compound; space group; system; experimental value; method; remark; result
FeSi-type RuGe; -; under biaxial strain of +1.5% in the (111) plane; unstrained RuGe (B20 cubic, P213): band gap 0.15 eV (ceramic, electrical resistivity); MVS; doubtful: the gap is so narrow that the bands may be crossed or inverted; computed band gap Eg 0.11 eV
Ti2Nb; #63; -; -; r2SCAN+SOC; -; N(E) within ~0.2 eV of EF 1.214 states/eV per atom
NaZnAsO4; I-4; -2% uniaxial strain along [100]; -; SevenNet-l3i5 (machine-learned potential); -; "strain-induced change in total energy 0.703 meV/atom; longitudinal stress in uniaxial tension (+) or compression (−) -0.725 GPa"
ZrSSe; P21/m; +1.5% biaxial strain in the (100) plane, other dimensions held; -; HSE06+D3; without LO-TO splitting; ω_max(Γ) 312 cm-1
Ti2V3Mn; R-3m; -; -; DFT-HSE06; -; computed band gap Eg 0.00 eV
Ba2AuSb; R-3m; -; -; DFT-PBEsol; -; cell volume per atom 33.3 Å³/atom
Ni3FeAl4; #123; -; -; DFT-PBEsol; -; ΔHf -0.60 eV per atom
V2W; I4/mmm; -; -; TM; -; "N(E) within ~0.2 eV of EF 1.176 states/eV per atom; average Fermi velocity 4.147 10⁵ m/s"
TiWRu4Al2; P4/mmm; -; -; AM05; -; ΔHf -0.63 eV per atom
AgMnO2; #12; under biaxial strain of -1% in the (100) plane; -; DFT-HSE06; "not the ground state; without LO-TO splitting"; ω_max(Γ) 674 cm-1
Zr2N; #136; -; -; DFT-PBEsol; -; out-of-plane (c-axis) ρλ product 8.600 10⁻¹⁶ Ω m²
Mg2CdHg2Te5; R3m; -; -; DFT-HSE06; -; computed band gap Eg 0.90 eV
ZrTeSe2S2; #2; -; -; r2SCAN+D3(BJ); -; "ρ 4.815 g/cm^3; ⟨dNN⟩ 2.634 Å; a-axis length 7.114 Å; unit-cell edge length b 7.159 Å; lattice parameter c 7.566 Å; ⟨d⟩ from the Zr site to its 6 NNs 2.643 Å"
wurtzite boron monophosphide; -; +0.8% uniaxial strain parallel to [0001]; -; DFT-PBEsol; -; "strain-induced change in total energy 1.004 meV/atom; longitudinal stress in uniaxial tension (+) or compression (−) 3.613 GPa"
YCuOS; #166; -; -; DFT (LDA); doubtful: it includes the strain energy of another functional's geometry; ΔHf -2.30 eV per atom
bismuth orthoniobate; #5; -; -; HSE06+BSE; -; "exciton binding energy (lowest direct state) 0.495 eV; lowest optically allowed excitonic transition energy 4.046 eV; strong optical absorption onset E_onset at 10 μm⁻¹ 3.869 eV; 589 nm reflectivity 17.25 %; refractive index n (λ = 589 nm) 2.421"